First-principles data

| formula | symmetry | system | theory | result | expt. |
|---|---|---|---|---|---|
| Sr3MnN3 | P63/m, No. 176 | - | r2SCAN+DMFT at 600 K | relative change in ρ at one-tenth of the assumed scattering rate 45 %; paramagnetic-state electron thermal conductivity at 600 K from dynamical mean-field theory 2.7 W m⁻¹ K⁻¹ | - |
| RbHS3 | P21, No. 4 | - | a learned potential, harmonic, on a structure that the potential relaxed and DFT didn't | lowest Γ-point optical phonon frequency from a machine-learned potential (negative if imaginary) 36 cm-1; ML-potential frequency of the top Gamma-point phonon excluding the LO shift 2248 cm-1; phonon ω_min over cell-doubling q (ML potential, < 0 if imaginary) 24 cm-1; imaginary soft-mode frequency from an ML potential (most negative value, 0 if none) 0 cm-1; phonon ω_max (MLIP) 2293 cm-1; MLIP-predicted mean phonon wavenumber 389 cm-1 | - |
| La2Sn2O7 (lanthanum stannate) | Fd-3m, No. 227 | - | r2SCAN | lattice thermal conductivity along the most conductive direction at room temperature (BTE, r2SCAN) 7.33 W m⁻¹ K⁻¹ | - |
| MgCu2Ga3 | Immm, No. 71 | - | r2SCAN | bulk modulus B 89 GPa | - |
| V3MoO6 | R32, No. 155 | (0001) facet | r2SCAN+rVV10 | surface formation energy 1.9 J m⁻² | - |
| Zr3N4 (trizirconium tetranitride) | Cmcm, No. 63 | - | r2SCAN | atomic volume 12 Å^3/atom | Zr3N4 (I-43d): volume 10.94 Å³/atom (diffraction) |
| NbGe2 (niobium digermanide) | P6222, No. 180 | - | r2SCAN | second-highest principal plasma energy divided by the highest 0.88; solar absorptivity of a planar surface 45 %; T_vis (daylight, 200 nm thick film) 0.00 %; plasmonic quality factor −ε_1/ε_2 at 555 nm 0.00; reflectivity at 555 nm 58 %; difference in reflectivity between polarization directions at a wavelength of 555 nm 5 points | - |
| Ta4CoAs | I422, No. 97 | - | r2SCAN+rVV10 | bulk modulus B 240 GPa | - |
| cubic strontium iron molybdenum oxide | - | - | r2SCAN | ρ 5.72 g/cm³; ΔE vs. competing phases -5 meV atom⁻¹; cohesive energy (E_coh) 5.68 eV atom⁻¹; DOS at the Fermi level 0.16 per eV per atom | Sr2FeMoO6 (double perovskite, P4/mmm): density 5714 kg/m³ |
| KLiTe | P4/nmm, No. 129 | - | rev-vdW-DF2 | ρ 3.26 g/cm³; ΔE vs. competing phases -61 meV atom⁻¹ | - |
| Pd6CuTe | C2/m, No. 12 | - | r2SCAN | second-highest principal plasma energy divided by the highest 0.79; solar absorptivity of a planar surface 34 %; T_vis (daylight, 10 nm thick film) 24 %; plasmonic quality factor −ε_1/ε_2 at 633 nm 0.47; reflectivity at 633 nm 65 %; difference in reflectivity between polarization directions at a wavelength of 633 nm 6 points | - |
| ScTi5N4 | C2/m | - | r2SCAN | 300 K resistivity of 8-nm-wide square nanowires from r2SCAN, corrected for spin-orbit interaction where applicable 30.8 μΩ cm; electron transport relaxation time τ_tr at room temperature (Drude model, r2SCAN, incl. any SOC correction) 13.1 fs; ρ_ph(77 K) from Ziman's formula (r2SCAN, with any SOC correction) 2.91 μΩ cm; plasma frequency (r2SCAN, with any SOC correction) 3.06 eV; d ln ρ_e-ph/dT at room temperature (r2SCAN, SOC-corrected where applicable) 0.451 % per K; maximum-to-minimum directional resistivity ratio 3.44 | - |